First-principles data

Compound & Space group & Case & measured & Functional & Computed smallest valence-to-conduction band gap at the same k-point [eV] \\
\hline
SnTiS$_4$(110) & Imma, #74 & thickness t = 7.5 Å & - & HSE06 & 1.400 \\
Zn$_2$MgO$_3$(100) & C2, #5 & thickness t = 14.5 Å & Zn2MgO3 (alloy, P63mc): band gap 3.99 eV (film, optical transmission) & PBE & 1.666 \\
WMo3O12 & Cm & sheet, 2 layers & - & HSE06@PBE & 3.695 \\
HfZrO4 & P21/m & - & - & PBE & 4.351 \\
rutile TiO2 & P42/mnm & (001) surface, 8.8 Å film & bulk TiO2 (rutile, P42/mnm): smallest direct gap 3.2 eV & LDA & 2.529 \\
ordered SnS$_{1.25}$Se$_{0.75}$ & Pm, #6 & 2D form, 1L & bulk SnS1.25Se0.75 (alloy, P-3m1): optical gap 1.71 eV (300 K, piezoreflectance) & PBE+D3(BJ) & 0.985 \\
galena (lead sulfide) & Fm$\bar{3}$m, #225 & (001) slab, thickness t = 6.0 Å & bulk PbS (rocksalt, Fm-3m): smallest direct gap 0.41 eV (300 K) & PBE0@PBE & 2.958 \\
ordered MoS$_{0.5}$Se$_{1.5}$ & Cm, #8 & 2D form, 2 ML & - & PBE+D3(BJ) & 1.187 \\
γ-stannous fluoride(001) & - & thickness t = 8.2 Å & - & PBE & 4.332 \\
SnCs$_2$Br$_2$I$_4$(110) & Imm2, #44 & thickness t = 20.6 Å & SnCs2Br2I4 (alloy, Fm-3m): optical gap 1.4 eV (film, UV-vis-NIR absorption edge) & HSE06@PBE & 1.402 \\
InSe & R3m & sheet, 2 layers & bulk InSe (rhombohedral, R3m): smallest direct gap 1.35 eV & HSE06@PBE & 1.742 \\
MgO & Fm-3m & (110) surface, 10.5 Å film & bulk MgO (rock salt, Fm-3m): band gap 7.83 eV & GLLB-SC & 5.750 \\